First-principles data

Compound; Space group; Functional; Volume [Å³/atom]; observed
orthorhombic Cd1 Hg2 Mg2 Te5; C222; HSE06; 34.7; -
LiMnF4; P21/c; PBEsol; 11.0; -
orthorhombic Ga1 In3 Zn4 Zr8; Immm; MACE-MPA-0 (machine-learned potential); 20.0; -
orthorhombic Al2 S2 Se2 Sr1; Cccm; WC; 24.5; -
monoclinic Li2 Mg1 Se4 Zr1; P2/m; HSE06; 20.4; -
WZ indium phosphide; -; MACE-MPA-0+D3(BJ) (machine-learned potential); 25.9; InP (F-43m): volume 25.03 Å³/atom (diffraction)
Ta5W4Cu; P4/mmm; EAM (force field); 16.4; -
triclinic Br1 Cl3 I4 Zr2; P1; PET-OMat-S+D3(BJ) (machine-learned potential); 34.6; -
Hf2TiSiGe; Pmc21; HSE06; 17.5; -
tetragonal Cu1 Fe1 Hf2; P4/mmm; PET-OMat-S (machine-learned potential); 16.2; -
tetragonal Al5 Pt4 Rh1; P4/m; PBEsol; 14.1; -
CaCoB; P4/nmm; PBEsol; 16.7; -
trigonal Mo6 Nb1 Ta1 Ti1; P312; r2SCAN; 16.2; -
monoclinic Ge4 Pd3 Pt1 Zr4; Pm; r2SCAN; 17.1; -
ZrTi2V6Mn3; Immm; MACE-MPA-0 (machine-learned potential); 13.8; -
monoclinic Co7 V3; C2/m; r2SCAN; 10.7; -
Y8CoAg2; C2/m; r2SCAN; 26.8; -
tetragonal Pd1 Ta1; P4/mmm; MACE-MPA-0 (machine-learned potential); 16.3; -
tetragonal Ru4 Sc1 Sn6; I-42m; r2SCAN; 20.7; -
La2Ir; P-3m1; r2SCAN+SOC; 35.7; -
orthorhombic In1 Zr5; Cmmm; MACE-MPA-0 (machine-learned potential); 22.6; -
monoclinic As1 O6 Sb1 U1; Cm; r2SCAN+D3(BJ)-ATM; 14.4; -
rhombohedral Bi1 C1 O3; R-3m; SevenNet-l3i5+D3(BJ) (machine-learned potential); 13.6; -
Rb3Tl2AgO2S; P-4m2; MACE-MPA-0 (machine-learned potential); 31.1; -